First-principles data

At the PBEsol level, SrSb (space group P-62m) (remark: without LO-TO splitting) shows an ω_max(Γ) of 139 cm⁻¹.
At the PBEsol level, white tin (Sn) (remark: without LO-TO splitting) shows an ω_max(Γ) of 132 cm⁻¹. Experimentally, it has a highest zone-centre phonon of 132.5 cm⁻¹ (β-Sn, Γ5 mode, neutron scattering).
According to PBEsol, rhombohedral Al4C3 (space group R-3m) (at 20 GPa) (remark: without LO-TO splitting) has an ω_max(Γ) of 960 cm⁻¹. In the lab, Al4C3 (R-3m) shows a highest zone-centre phonon of 864 cm⁻¹ (the highest of six Raman-active modes, at room temperature, by Raman spectroscopy, on a powder).
At the PBEsol level, villiaumite (NaF) (remark: without LO-TO splitting) shows an ω_max(Γ) of 248 cm⁻¹. As measured, NaF (Fm-3m) has a highest zone-centre phonon of 250.5 cm⁻¹.
According to PBEsol, CrB-type CaSi ((001) in-plane biaxial strain of +0.8%) (remark: without LO-TO splitting) has an ω_max(Γ) of 382 cm⁻¹. Experimentally, CaSi (Cmcm) has a highest zone-centre phonon of 355.9 cm⁻¹ (film, micro-Raman at room temperature).
According to PET-OMAD-S (machine-learned potential), VTaNbC3 (vanadium tantalum niobium carbide) (space group I4mm) (remark: without LO-TO splitting) has an ω_max(Γ) of 761 cm⁻¹.
At the PBEsol level, TiAl3-type Ni3Ta (remark: without LO-TO splitting) shows an ω_max(Γ) of 253 cm⁻¹.
At the PET-OMAD-S (machine-learned potential) level, β-MoB (space group Cmcm) (remark: without LO-TO splitting) shows an ω_max(Γ) of 668 cm⁻¹.
According to PBEsol, Sc2AlN3 (scandium aluminum nitride) (space group I4/mmm) (remark: without LO-TO splitting) has an ω_max(Γ) of 710 cm⁻¹.
At the r2SCAN level, HfNbC2 (hafnium niobium carbide) (space group R-3m) (remark: without LO-TO splitting) shows an ω_max(Γ) of 699 cm⁻¹.
According to PET-OMAD-S (machine-learned potential), cubic ReO3 (space group Pm-3m) (-0.75% uniaxial strain parallel to [110]) (remark: without LO-TO splitting) has an ω_max(Γ) of 723 cm⁻¹.
According to PBEsol, ScAlN2 (space group P4/mmm) (remark: without LO-TO splitting) has an ω_max(Γ) of 630 cm⁻¹.
At the PBE level, AlBP2 (space group P-4m2) (-2.25% biaxial strain in the (110) plane, other dimensions held) (remark: without LO-TO splitting) shows an ω_max(Γ) of 683 cm⁻¹.
At the r2SCAN level, Re3Os (space group Pm-3n) (remark: without LO-TO splitting) shows an ω_max(Γ) of 254 cm⁻¹.
According to PET-OMat-S (machine-learned potential), 2H-Ag (at 4.5 GPa) (remark: without LO-TO splitting) has an ω_max(Γ) of 179 cm⁻¹.
At the GFN1-xTB (tight binding) level, α-Ti (at 12 GPa) (remark: without LO-TO splitting) shows an ω_max(Γ) of 329 cm⁻¹.